PBEsol predicts that C4 Pb1 Si3 (P3m1) (remark: without LO-TO splitting) has an ω_max(Γ) of 904 cm⁻¹. PBEsol predicts that rutile MgF2 (-3.6% isotropic strain within the (001) plane) (remark: without LO-TO splitting) has an ω_max(Γ) of 557 cm⁻¹. When unstrained MgF2 (rutile, P42/mnm) is measured, the highest zone-centre phonon is 511.2 cm⁻¹ (single crystal, 300 K, Raman spectroscopy).